{"formula": "rock-salt CeS", "xc": "r²SCAN", "mean atomic volume [Å^3/atom]": 23.0, "measured": "volume 24.11 Å³/atom (diffraction)"}